According to DFT-r2SCAN, CrIrCo2 [Cmcm] (remark: doubtful) has a net magnetic moment of 0.2 μB/atom.
According to DFT-PBEsol, orthorhombic LiCe2O3H(100) [Immm, orthorhombic] (6.9 Å thick film) has a net magnetic moment of 0.3 μB/atom.
At the r²SCAN-L level, inverse Heusler Fe2CoSi shows a net magnetic moment of 1.2 μB/atom. Experiment gives Fe2CoSi (F-43m) a saturation moment per atom of 1.22 μB (polycrystal, 5 K, SQUID magnetometry at 5 T).
According to OFR2, cubic Pb2UCoO6 [Fm-3m, cubic] has a net magnetic moment of 0.1 μB/atom.
At the BEEF-vdW level, tetragonal MnCo4 [I4/m, tetragonal] shows a net magnetic moment of 1.9 μB/atom.
According to DFT-HSE06, triclinic Ag2PdCoF6(110) [P-1, triclinic] (12.8 Å thick film) has a net magnetic moment of 0.3 μB/atom.
According to HSEsol, orthorhombic MnNi5 [Cmmm, orthorhombic] has a net magnetic moment of 1.2 μB/atom.
At the DFT-HSE06 level, a thin film exposing the (110) face of GdPtSi (thickness ≈ 7 Å, Au substituted for the outermost Pt) shows a net magnetic moment of 2.5 μB/atom.
At the r²SCAN+rVV10 level, cubic FrRbMnF6(110) [F-43m, cubic] (12.5 Å thick film) shows a net magnetic moment of 0.3 μB/atom.
According to DFT-r2SCAN, cubic HfRhCoGa [F-43m, cubic] has a net magnetic moment of 0.3 μB/atom.
At the mBEEF level, monoclinic AgTl2CrCl6(010) [C2/m, monoclinic] (13.8 Å thick film) shows a net magnetic moment of 0.3 μB/atom.
According to DFT-r2SCAN, trigonal TlCrOsO6(11-20) [P312, trigonal] (5.1 Å thick film) has a net magnetic moment of 0.1 μB/atom.
At the PBEsol+SOC level, half-Heusler HoAuPb(110) (4.8 Å thick film) shows a net magnetic moment of 1.2 μB/atom.
According to PBEsol+SOC, orthorhombic Fe3RhPd2 [Cmmm, orthorhombic] has a net magnetic moment of 1.6 μB/atom.
According to DFT-PBEsol, monoclinic Sc2Mn2Ga2C(100) [C2/m, monoclinic] (8.7 Å thick film) (remark: doubtful) has a net magnetic moment of 0.4 μB/atom.
According to DFT-HSE06, triclinic ZnCuMo2O8 [P-1, triclinic] has a net magnetic moment of 0.1 μB/atom.
According to DFT-PBEsol, the (110) surface of Cs2LiFeCl6 [Fm-3m] (10.6 Å film) (remark: not the ground state) has a net magnetic moment of 0.5 μB/atom.
According to DFT-HSE06, rhombohedral CoAg2Cu [R3m, rhombohedral] has a net magnetic moment of 0.5 μB/atom.
At the DFT-PBEsol level, hexagonal Ti4CrAlC2(11-20) [P-6m2, hexagonal] (4.5 Å thick film) shows a net magnetic moment of 0.0 μB/atom.
According to DFT-r2SCAN, monoclinic Fe2Pd3Ni(100) [C2/m, monoclinic] (11.8 Å thick film) has a net magnetic moment of 1.4 μB/atom.
At the vdW-DF2 level, tetragonal Fe2NiW [P4/mmm, tetragonal] shows a net magnetic moment of 0.4 μB/atom.
At the MGGAC level, tetragonal MnNi5Al2 [I4/mmm, tetragonal] shows a net magnetic moment of 0.7 μB/atom.
At the DFT-r2SCAN level, the (010) surface of MgLa2IrO6 [P21/c] (5.6 Å film) shows a net magnetic moment of 0.1 μB/atom.
At the DFT-r2SCAN level, tetragonal CoNi5(110) [P4/mmm, tetragonal] (6.9 Å thick film) shows a net magnetic moment of 0.9 μB/atom.